First-principles data

Calculations on Rb2PdCr9S16 [P-1] with DFT (r2SCAN) yield a largest atomic moment of 2.77 μB, a magnetisation of 0.00 T and a lead of parallel spins over the best other order of -20 meV per magnetic atom. Calculations on CoGeMnNi [F-43m] with DFT (r2SCAN) yield a density of 8.43 g/cm³, an energy above competing phases of -3 meV/atom, a cohesive energy of 4.41 eV/atom and a states at Fermi level of 0.25 per eV per atom. Calculations on Y3Rh2 [R-3] with DFT (r2SCAN) yield an energy of formation of -0.76 eV per atom. With DD-r2SCANH with spin-orbit coupling, we obtain for AuBa<sub>2</sub>BrO<sub>2</sub> [R-3m] an excess of the least direct gap over the band gap by DD-r2SCANH of 0.00 eV. Calculations on CrH<sub>5</sub>K<sub>3</sub> [P4/mmm] with DFT (r2SCAN) yield a density of 1.66 g/cm³ and a cohesive energy of 2.09 eV/atom. With DFT (r2SCAN), we obtain for ZrAl4C4 [P-3m1] (no spin) a shear modulus of 138 GPa and a Young's modulus of 331 GPa. With DFT (r2SCAN), we obtain for Cs2LiRhI6 [Fm-3m] an energy of formation of -1.08 eV per atom. Calculations on the (111) surface of ScMgAl [Cmmm] with DFT (r2SCAN) yield a work function of 3.53 eV. Calculations on Ga<sub>2</sub>OsTa [Cmcm] with DFT (r2SCAN) yield an energy of formation of -0.04 eV per atom. Calculations on Li2TiF6 [P42/mnm] with TASK yield a computed excess of the least direct gap over the band gap in TASK of 0.00 eV. With PBEsol+U+V (U and V by linear response), we obtain for CuIMnSe [P4/nmm] (element: Mn) a band gap by PBEsol+U+V of 1.45 eV. With hybrid DFT (HSE06), we obtain for palmierite-type Ba<sub>3</sub>Nb<sub>2</sub>O<sub>8</sub> [R-3m] a computed least direct gap of 6.22 eV. Calculations on AlF3 [I-42d] with DFT (r2SCAN) yield a volume of 9.7 Å³ per atom. As measured, AlF3 (R-3c) has a volume of 10.90 Å³/atom (diffraction). With DFT (r2SCAN), we obtain for AuPb<sub>2</sub>RhTh<sub>2</sub> [P6<sub>3</sub>mc] an energy of formation of -0.70 eV per atom. Calculations on Ce<sub>3</sub>NiSb<sub>6</sub> [C2/m] with DFT (r2SCAN) yield a largest atomic moment of 0.89 μB, a magnetisation of 0.03 T and a size of the spin polarisation at Fermi level of 20 %. Calculations on CdCs<sub>3</sub>Tl<sub>5</sub> [Cmcm] with r2SCAN+rVV10 yield a density of 7.00 g/cm³, an energy above competing phases of 29 meV/atom, a cohesive energy of 1.88 eV/atom and a states at Fermi level of 0.36 per eV per atom.